DFT results

AlMgLiO3 [C2/m] | r2SCAN | magnetic moment: 0.00 μB/atom
Au4Pr2La3 [P63/mcm] | r2SCAN | bulk modulus K: 57 GPa
NaF·3H2O [Cm] | r2SCAN+rVV10 | computed band gap: 6.01 eV
disulfur dibromide [Aea2] | r2SCAN+rVV10 | average volume per atom: 30.2 A^3/atom; vs experimental value: volume = 30.02 Å³/atom (diffraction)